First-principles data

r²SCAN+SOC gives Ga₃AlP₂Bi₂ (space group R3m, #160) a calculated band gap of 0.00 eV.

DFT (r2SCAN) gives Mg₂SSe (space group R3̄m, #166) (-1% biaxial strain parallel to (0001)) an E(ε) − E(0) of 2.046 meV atom⁻¹ and an average of the two in-plane principal stresses (tension taken as positive) of -1.705 GPa.

hybrid DFT (HSE06) gives the scandium manganese gold carbide Sc₂MnAuC (space group P4/mmm, #123) (remark: not the ground state) a c13 of 58.29 GPa, a c33 of 223.1 GPa, a c44 of 68.30 GPa, a largest local spin magnetic moment μ_spin of 3.663 μ_B, a Poisson's ratio (Voigt–Reuss–Hill average) of 0.227 and an aggregate compressional wave velocity VP of 5.504 km s⁻¹.

HISS gives K₂CaCdBiSb (space group I2₁2₁2₁, #24) a calculated band gap of 1.14 eV.

r²SCAN+rVV10 predicts that α-GeSe (space group Pnma) has an atomic volume of 23.8 Å³ per atom. As measured, it has a volume of 22.57 Å³/atom (diffraction).

r²SCAN+D3(BJ) predicts that delta-GaSe (space group P6₃mc, #186) (+2% [11̄00] uniaxial strain, lateral dimensions fixed) has an E(ε) − E(0) of 3.077 meV atom⁻¹ and a uniaxial stress (tension positive) of 1.978 GPa.

hybrid DFT (HSE06) gives Zn3Cd (space group Pm-3m) a near-Fermi-level density of states (DOS, window half-width ≈ 0.2 eV) of 0.293 states/eV per atom.

DFT (r2SCAN) predicts that the lanthanum copper phosphide LaCuP (space group I4₁md, #109) (at the lattice parameters of LaRhP) has a mean nearest-neighbour distance of 2.649 Å and a mean distance d_avg of the 3 nearest atoms from the Cu site of 2.394 Å.

DFT (r2SCAN) gives HfPtSe2Te2 (space group Pm) (remark: doubtful: it includes the strain energy of another functional's geometry) a formation enthalpy of -0.78 eV per atom.

DFT (r2SCAN) predicts that the lithium thallium zirconium fluoride LiTlZrF₆ (space group P312, #149) (+3% biaxial strain parallel to (0001)) has a minimum optical phonon frequency ω_min at the Γ point (imaginary modes negative) of 47.93 cm^-1, a direction-averaged optical dielectric constant of 2.271, a mean long-wavelength refractive index of 1.507 and an optical birefringence (extraordinary minus ordinary) of 0.014.

GW (G0W0@r²SCAN) gives the indium gallium aluminum arsenide In₂GaAlAs₄ (space group R3m, #160) a calculated band gap of 0.96 eV.

r²SCAN+rVV10 predicts that the lutetium scandium oxide LuSc₃O₆ (space group R3, #146) (remark: doubtful) has a harmonic mean of the directional hole effective masses of 1.499 m0.

DFT-LDA gives Si₅C (space group P3m1, #156) (at p = 2 GPa) a near-Fermi-level density of states (DOS, window half-width ≈ 0.2 eV) of 0.147 states/eV per atom.

HISS+SOC gives ScAl₃ intermetallic (space group R3̄m, #166) a near-Fermi-level density of states (DOS, window half-width ≈ 0.4 eV) of 0.273 states/eV per atom.

DFT (PBEsol) predicts that AlBSb2 (space group P-4m2) (remark: doubtful: the gap is so narrow that the bands may be crossed or inverted) has a calculated band gap of 0.12 eV.

hybrid DFT (HSE06) predicts that Ta₂NbCN₂ (space group Ama2, #40) has a near-Fermi-level density of states (DOS, window half-width ≈ 0.4 eV) of 0.173 states/eV per atom.